Computed values

Within DFT-LDA, defect chalcopyrite CdGa2Te4 (I-4) is found to have a theoretical smallest direct gap of 1.128 eV.
B1 magnesia (+4.5% [110]/[001] shear strain) was studied in GW (G0W0 from PBE), where its theoretical smallest direct gap equals 6.961 eV. In experiments on unstrained MgO (Fm-3m), the band gap is 7.8 eV.
CNNaO (R3m, rhombohedral) was studied in GGA-PBE, where its theoretical smallest direct gap equals 4.620 eV.
tetragonal rutile stannic oxide (biaxial ε∥ = -2.4%, (001) plane) was studied in r²SCAN, where its theoretical smallest direct gap equals 1.975 eV. When unstrained SnO2 (rutile, P42/mnm) is measured, the band gap is 3.59 eV (direct forbidden).
zinc germanium nitride (R-3m, rhombohedral) (biaxial ε∥ = +1%, (0001) plane) was studied in DFT-LDA, where its theoretical smallest direct gap equals 0.905 eV. Experiment gives unstrained ZnGeN2 (Pna21) a band gap of 3.42 eV (powder).
Within PBE0, wurtzite CdSe (P63mc) (at 1 GPa) is found to have a theoretical smallest direct gap of 2.104 eV. In the lab, CdSe (P63mc) at ambient pressure shows a band gap of 1.8 eV (0 K).
Within PBEsol+D3(BJ), cesium hexachloroplumbate(IV) (Fm-3m, cubic) (biaxial ε∥ = +1.2%, (001) plane) is found to have a theoretical smallest direct gap of 1.266 eV.
Within GW (G0W0 from PBE), zincblende boron arsenide (biaxial ε∥ = -2.4%, (001) plane) is found to have a theoretical smallest direct gap of 3.962 eV. In experiments on unstrained BAs (F-43m), the smallest direct gap is 4.12 eV (298 K, ellipsometry).
Within LAK, As₂SrZn₂ (P-3m1, trigonal) (cell parameters taken from SrZn₂Sb₂) is found to have a theoretical smallest direct gap of 0.572 eV.
rocksalt barium sulphide (at 6 GPa) was studied in PBEsol0, where its theoretical smallest direct gap equals 3.513 eV. Measurements on BaS (NaCl type, Fm-3m) at ambient pressure find a smallest direct gap of 3.94 eV (single crystal, 2 K, direct gap at X point).
Within GGA-PBEsol, half-Heusler PdSnZr is found to have a theoretical smallest direct gap of 1.025 eV.
Within PBE0@PBE, ordered ZnS₀.₅Se₀.₅ (P-4m2, tetragonal) (biaxial ε∥ = +4.5%, (001) plane) is found to have a theoretical smallest direct gap of 3.181 eV.
NaSbSr (P-62m, hexagonal) (cell parameters taken from NaSrAs) was studied in HSE06@PBE, where its theoretical smallest direct gap equals 1.534 eV.
wurtzite ZnSe (P63mc) was studied in PBE0@PBE, where its theoretical smallest direct gap equals 3.185 eV. When ZnSe (P63mc) is measured, the band gap is 2.8 eV (wurtzite).
Within PBE+SOC, beryllium telluride (F-43m, cubic) (+1% strain along the [111] axis, no transverse cell relaxation) is found to have a theoretical smallest direct gap of 3.200 eV. Experiment gives unstrained BeTe (zinc blende, F-43m) a smallest direct gap of 4.1 eV (300 K, optical reflection).
Within HSEsol, ceria (cerium dioxide) (biaxial ε∥ = -0.75%, (001) plane) is found to have a theoretical smallest direct gap of 3.692 eV. In the lab, unstrained CeO2 (cubic fluorite, Fm-3m) shows a smallest direct gap of 3.27 eV (powder, UV-vis absorption).
3R-cuprous aluminate (biaxial ε∥ = -3%, (0001) plane) was studied in WC, where its theoretical smallest direct gap equals 2.468 eV.
CaF2 (Fm-3m) (+1% uniaxial strain along [001]) was studied in GW (G0W0 from PBE), where its theoretical smallest direct gap equals 10.94 eV. Experiment gives unstrained CaF2 (Fm-3m) a smallest direct gap of 12.1 eV (far-UV reflectance).
galena (lead(II) sulfide) (Fm-3m, cubic) (at 3 GPa) was studied in GGA-PBE (remark: doubtful: the gap is so narrow that the bands may be crossed or inverted), where its theoretical smallest direct gap equals 0.135 eV. In the lab, PbS (rocksalt, Fm-3m) at ambient pressure shows a smallest direct gap of 0.41 eV (300 K, direct).
monoclinic ZrO2 (P21/c) (at 12 GPa) was studied in GGA-PBE, where its theoretical smallest direct gap equals 4.191 eV. In the lab, ZrO2 (monoclinic, P21/c) at ambient pressure shows a smallest direct gap of 5.3 eV (electron energy loss spectroscopy).
Within HSE06@PBE, wurtzite zinc(II) oxide (uniaxial [0001] strain of +1%) is found to have a theoretical smallest direct gap of 2.547 eV. In the lab, unstrained ZnO (P63mc) shows a band gap of 3.2 eV (bulk).
C₂HfSi (P3m1, trigonal) was studied in AM05, where its theoretical smallest direct gap equals 1.335 eV.
InAlP2 (P-4m2) (on the lattice of GaAlP2) was studied in GGA-PBEsol, where its theoretical smallest direct gap equals 1.705 eV. In the lab, Al0.5In0.5P (alloy, F-43m) shows a smallest direct gap of 2.61 eV (film, 6e+17 carriers per cm³, p-type cladding layer in laser structure, photoreflectance).
KTO (Pm-3m, cubic) was studied in WC, where its theoretical smallest direct gap equals 2.719 eV. In the lab, KTaO3 (Pm-3m) shows a smallest direct gap of 4.15 eV (295 K, spectroscopic ellipsometry).
Within GW (G0W0 from LDA), rock-salt SrS (Fm-3m) (at 2 GPa) is found to have a theoretical smallest direct gap of 4.459 eV. Experiment gives SrS (NaCl type, Fm-3m) at ambient pressure a smallest direct gap of 4.83 eV (single crystal, 2 K, direct gap at X point).
Within B3LYP, barium monoxide (Fm-3m, cubic) (cell parameters taken from SrO) is found to have a theoretical smallest direct gap of 2.743 eV. Experiment gives unstrained BaO (NaCl type, Fm-3m) a smallest direct gap of 3.98 eV (single crystal, 2 K, direct gap at X point).
ordered Mg₀.₅Zn₀.₅O (R-3m, rhombohedral) (uniaxial [1-100] strain of +1.6%) was studied in DFT-LDA, where its theoretical smallest direct gap equals 3.185 eV. In the lab, Mg0.5Zn0.5O (alloy, P63mc) shows a band gap of 4.5 eV (film).
Within PBE0, alane (R-3c, rhombohedral) is found to have a theoretical smallest direct gap of 4.573 eV. In experiments on it, the optical gap is 3.72 eV (powder, UV-vis diffuse reflectance absorption edge).
Within GGA-PBEsol, rocksalt calcium selenide is found to have a theoretical smallest direct gap of 2.844 eV. In the lab, CaSe (Fm-3m) shows a smallest direct gap of 4.9 eV (at an unstated temperature).
rosiaite (lead metaantimonate) was studied in GGA-PBE, where its theoretical smallest direct gap equals 2.340 eV.
Within r²SCAN, zincblende cadmium telluride (F-43m, cubic) (ε_biax = +3.6% in the (001) plane, all other strains zero) is found to have a theoretical smallest direct gap of 0.860 eV. In experiments on unstrained CdTe (F-43m), the band gap is 1.5 eV (bulk).
Within GGA-PBEsol, ordered Sc₀.₅In₀.₅N (R3m, rhombohedral) is found to have a theoretical smallest direct gap of 1.333 eV.